PdMg (P4/mmm) was studied in PET-OMAD-S (machine-learned potential), where its lowest optical phonon frequency at Γ (imaginary shown as negative) equals 236.6 cm⁻¹.

Within RPBE, cesium dichloroiodide (R-3m) (remark: doubtful: it relaxed to a cell whose proportions differ from the given one's by over 8%) is found to have a lowest optical phonon frequency at Γ (imaginary shown as negative) of 16.95 cm⁻¹, an average high-frequency dielectric constant of 2.668, a n_avg (long-wavelength limit, mean over directions) of 1.633 and a birefringence (ne − no) of 0.400. When it is measured, the refractive index is 1.611 (at 589 nm, in the basal plane, grain immersion in white light).

WMoS2Te2 (P-6m2) was studied in MACE-MPA-0+D3(BJ) (machine-learned potential), where its lowest optical phonon frequency at Γ (imaginary shown as negative) equals 16.34 cm⁻¹.

MoSSe (P-6m2) was studied in SevenNet-l3i5+D3(BJ) (machine-learned potential), where its lowest optical phonon frequency at Γ (imaginary shown as negative) equals 16.88 cm⁻¹.

Within DFT (PBEsol), lanthanum yttrium oxide (P3m1) is found to have a lowest optical phonon frequency at Γ (imaginary shown as negative) of 119.5 cm⁻¹.

Within DFT (PBEsol), niobium phosphide (I4_1md) (under biaxial strain of -3% in the (110) plane, other dimensions fixed) is found to have a lowest optical phonon frequency at Γ (imaginary shown as negative) of 197.6 cm⁻¹.

Cd2SeTe (R3m) (-2% biaxial strain in the (0001) plane) was studied in PBE+D3(BJ), where its lowest optical phonon frequency at Γ (imaginary shown as negative) equals 26.17 cm⁻¹.

Within DFT (PBE), cubic perovskite LAO ((001) in-plane biaxial strain of -2%) is found to have a lowest optical phonon frequency at Γ (imaginary shown as negative) of 143.3 cm⁻¹.

CdMg3S4 (P3m1) was studied in PET-MAD-S 1.6 (machine-learned potential), where its lowest optical phonon frequency at Γ (imaginary shown as negative) equals 44.51 cm⁻¹.

Within DFT (PBEsol), PtAl (P-6m2) is found to have a lowest optical phonon frequency at Γ (imaginary shown as negative) of 196.2 cm⁻¹.

PbSrTi2O6 (I-42m) was studied in DFT (PBE), where its lowest optical phonon frequency at Γ (imaginary shown as negative) equals -169.7 cm⁻¹.

PbSi2N4 (Cc) was studied in GFN1-xTB (tight binding), where its lowest optical phonon frequency at Γ (imaginary shown as negative) equals 79.64 cm⁻¹.